[TASK] La3Cu3Sb4 (I-43d), -0.75% biaxial strain in the (110) plane: computed band gap = 0.59 eV
[hybrid DFT (HSE06)] LiSrHfNbO6 (F-43m): computed band gap = 4.02 eV
[DFT (r2SCAN)] monoclinic CdBH5 (C2/c, monoclinic): computed band gap = 2.76 eV
[hybrid DFT (HSE06)] orthorhombic MnPd5Co6 (Cmmm, orthorhombic): computed band gap = 0.00 eV
[DFT (LDA)] monoclinic C6H8N2Te2 (P21/c, monoclinic), at 4.5 GPa: computed band gap = 0.00 eV
[hybrid DFT (HSE06)] monoclinic ScBi2SeS3Cl (Cm, monoclinic), under biaxial strain of +0.75% in the (001) plane: computed band gap = 2.54 eV
[OFR2] cubic MnPt2Ga (Fm-3m, cubic): computed band gap = 0.00 eV
[hybrid DFT (HSE06)] tetragonal Nb2Co2GaSb (I-42d, tetragonal): computed band gap = 1.26 eV
[HISS] ZnIn2SnN4 (Pm): computed band gap = 1.44 eV
[PBEsol+DMFT] monoclinic ZrTiSe3Te (Cm, monoclinic), at 1.5 GPa: computed band gap = 0.00 eV
[hybrid DFT (HSE06)] trigonal TiSi3NbC5 (P3m1, trigonal), +1% uniaxial deformation along [0001]: computed band gap = 0.00 eV
[AK13] rhombohedral CrGaB2O6 (R-3, rhombohedral), +0.75% uniaxial deformation along [0001]: computed band gap = 2.87 eV
[M06-HF] trigonal Hf3Sn2S3Se7 (P3m1, trigonal): computed band gap = 5.25 eV
[GW (G0W0@r²SCAN)] triclinic ReTe2Cl12 (P-1, triclinic), uniaxial ε_[001] = +2.4%, ε_⊥ = 0: computed band gap = 2.63 eV
[DSH] Cs3Nb2S11 (C2/c): computed band gap = 3.26 eV
[PBE0-1/3] orthorhombic LuF3 (Pmmn, orthorhombic): computed band gap = 10.44 eV
[DFT (r2SCAN)] orthorhombic Ti3Nb2Ru3 (Cmmm, orthorhombic), [010], [100] shear strain component = +4.5%: computed band gap = 0.00 eV
[hybrid DFT (HSE06)] TaB3 (R-3m): computed band gap = 0.00 eV
[HSE06@PBE] rhombohedral K4HgP2 (R-3m, rhombohedral), under biaxial strain of +0.5% in the (11-20) plane: computed band gap = 1.56 eV
[hybrid DFT (HSE06)] hexagonal MnGe (P6/mmm, hexagonal), ↑↓↑↓ spin stacking of (0001) planes: computed band gap = 0.00 eV [expt.: MnGe (P213): band gap = 0 eV (a metal, no gap)]
[HSE06+D3(BJ)] C10Br8N2 (P21/c), at 2 GPa: computed band gap = 3.27 eV
[rev-vdW-DF2] LuHBrI (P-3m1), P-3m1 order with 15% unlike pairs: computed band gap = 2.78 eV
[hybrid DFT (HSE06)] Pb2GeO4 (Pmc21): computed band gap = 1.08 eV
[WC] monoclinic Si3CO8 (C2, monoclinic): computed band gap = 6.71 eV
[HSE12s] In2HfBr2I4 (C2/m), -3% biaxial strain in the (100) plane: computed band gap = 2.59 eV
[PBEsol+DMFT] beta-BiFeO3 (Pnma), at 6 GPa (remark: not the ground state): computed band gap = 3.02 eV
[r²SCAN+SOC] trigonal In2AgAu3Sn3 (P3m1, trigonal), [11-20], [0001] shear strain component = +4.5%: computed band gap = 0.00 eV
[HSE12s] CsCuAs (C2/m), -1.5% biaxial strain in the (100) plane, other dimensions held: computed band gap = 0.00 eV
[DFT (r2SCAN)] orthorhombic Zn2Cd2S2SeTe (Amm2, orthorhombic): computed band gap = 1.09 eV
[HSE06+D3] Hf3PtS2Se6 (P2/m), +1% uniaxial strain along [010], other dimensions held: computed band gap = 0.90 eV
[DFT-PBEsol] cubic CsPbCl3 (Pm-3m, cubic), at the lattice parameters of CsPbBr3: computed band gap = 2.32 eV
[hybrid DFT (HSE06)] hexagonal TaW4MoN6 (P-6m2, hexagonal): computed band gap = 0.00 eV